compound	symmetry	lab value	method	V/N [Å³/atom]
Er2MgTe4	Fd-3m	-	r2SCAN+rVV10	34.0
FePd2Pt5	I4/mmm, no. 139	-	DFT (r2SCAN)	14.9
EuGaGe	P63/mmc	volume 23.68 Å³/atom (292 K, diffraction)	DFT (r2SCAN)	23.1
CuGaTeS	Cc	-	DFT (r2SCAN)	22.6
Li3Sc(BO3)2	P21/c	volume 9.69 Å³/atom (293 K, diffraction)	DFT (r2SCAN)	9.6
BaPr2PdO5	P4/mbm	volume 15.03 Å³/atom (diffraction)	DFT (r2SCAN)	15.3
Sr2Al3Ge	Cm, no. 8	-	DFT (r2SCAN)	25.1
Ag16Mg8ScGa7F56	C2/m, no. 12	-	DFT (r2SCAN)	13.0